Simulation summary

optB88-vdW run on γ-TiCu [P4/nmm], -1.2% equibiaxial strain in (100) finished: mean atomic volume = 14.2 Å³/atom [experiment: unstrained TiCu (P4/nmm): volume = 14.22 Å³/atom (diffraction)]
r²SCAN+D3(BJ)-ATM run on Ba2SnGeO6 [P21] finished: mean high-frequency relative permittivity = 3.263, direction-averaged n(0) = 1.806